rhombohedral perovskite lanthanum aluminium oxide was studied in HSE06+BSE, where its refractive index at 589 nm with excitons equals 2.143. In the lab, it shows a refractive index of 2 (single crystal, at 611 nm).
Within HSE06+BSE, Na2CdSiSe4 (I-42m) is found to have a refractive index at 589 nm with excitons of 2.764.
Within HSE06+BSE, La₃LuAl₄O₁₂ (Im-3m, no. 229) is found to have a refractive index at 589 nm with excitons of 2.152.
LuAlO₃ (lutetium orthoaluminate) (Pm-3m, no. 221) was studied in HSE06+BSE, where its refractive index at 589 nm with excitons equals 2.175. Measurements on LuAlO3 (Pnma) find a refractive index of 1.94 (298 K, Ce-activated).
Within HSE06+BSE, AcOCl (P4/nmm) is found to have a refractive index at 589 nm with excitons of 2.067.
Within HSE06+BSE, Sc₂In₂Al₃N₇ (Cm, no. 8) is found to have a refractive index at 589 nm with excitons of 2.675.
Within HSE06+BSE, BaCa₂MgSn₂O₈ (P-3, no. 147) is found to have a refractive index at 589 nm with excitons of 2.037.
Within HSE06+BSE, LuGaO₃ (R-3c, no. 167) is found to have a refractive index at 589 nm with excitons of 2.160.
Within HSE06+BSE, forsterite (Mg2SiO4) (Pnma) is found to have a refractive index at 589 nm with excitons of 1.717. In the lab, Mg2SiO4 (Pnma) shows a refractive index of 1.63 (forsterite, at 589 nm, single listed value).
Ca₆HfO₈ (Fm-3m, no. 225) was studied in HSE06+BSE, where its refractive index at 589 nm with excitons equals 1.956.
Within HSE06+BSE, 9R perovskite barium metasilicate is found to have a refractive index at 589 nm with excitons of 1.997. When BaSiO3 (amorphous) is measured, the refractive index is 1.646 (at 589 nm).
Ca₂Al₂O₅ (C2A) (Ima2, no. 46) was studied in HSE06+BSE, where its refractive index at 589 nm with excitons equals 1.859.
Within HSE06+BSE, Mg₅CdSSe₅ (P31m, no. 157) is found to have a refractive index at 589 nm with excitons of 2.420.
Mg₃CdS₄ (P-43m, no. 215) was studied in HSE06+BSE, where its refractive index at 589 nm with excitons equals 2.316.
orthorhombic lanthanum gallium oxide was studied in HSE06+BSE, where its refractive index at 589 nm with excitons equals 2.165.
zinc-blende magnesium selenide (F-43m, no. 216) was studied in HSE06+BSE, where its refractive index at 589 nm with excitons equals 2.440. Measurements on MgSe (rock salt, Fm-3m) find a refractive index of 2.44 (at 589 nm).
Zn₂ZrSn₃O₁₀ (Cm, no. 8) was studied in G0W0+BSE, where its refractive index at 589 nm with excitons equals 1.976.
Within HSE06+BSE, Sr3CaSn2O8 (Amm2) is found to have a refractive index at 589 nm with excitons of 2.034.
Ga3BN4 (P-43m) was studied in HSE06+BSE, where its refractive index at 589 nm with excitons equals 2.387.
spinel zinc gallium oxide (Fd-3m, no. 227) was studied in HSE06+BSE, where its refractive index at 589 nm with excitons equals 1.969. Experimentally, ZnGa2O4 (Fd-3m) has a refractive index of 1.936 (spinel, single crystal, at 800 nm, ellipsometry).
FrCsH₂O₂ (Cm, no. 8) was studied in HSE06+BSE, where its refractive index at 589 nm with excitons equals 1.825.
Mg₂Ge₃O₈ (C2/m, no. 12) was studied in G0W0+BSE, where its refractive index at 589 nm with excitons equals 1.810.
HfZrO₄ (hafnium zirconate) (P4/nbm, no. 125) was studied in HSE06+BSE, where its refractive index at 589 nm with excitons equals 2.325.
YGaO₃ (R-3c, no. 167) was studied in HSE06+BSE, where its refractive index at 589 nm with excitons equals 2.156.
SrCa2Mg3O6 (C2/m) was studied in HSE06+BSE, where its refractive index at 589 nm with excitons equals 1.973.
CN (Pnnm, no. 58) was studied in HSE06+BSE, where its refractive index at 589 nm with excitons equals 2.239. Experimentally, CN (Pbca) has a refractive index of 1.462 (film, at 670 nm, 100 K, two-laser interferometry).
gamma-trisilicon tetranitride (Fd-3m, no. 227) was studied in G0W0+BSE, where its refractive index at 589 nm with excitons equals 2.228. Experimentally, Si3N4 (amorphous) has a refractive index of 2.05 (infrared).
Within HSE06+BSE, BaSr2Si3O9 (R3m) is found to have a refractive index at 589 nm with excitons of 1.937.
Within HSE06+BSE, MgGaAlSeS₂Te (P1, no. 1) is found to have a refractive index at 589 nm with excitons of 2.712.
Within G0W0+BSE, Mg2Al3GaO8 (R-3m) is found to have a refractive index at 589 nm with excitons of 1.762.
GaAlO₃ (P2₁/m, no. 11) was studied in HSE06+BSE, where its refractive index at 589 nm with excitons equals 1.863.
Within HSE06+BSE, In2Hf2O7 (C2/m) is found to have a refractive index at 589 nm with excitons of 2.034.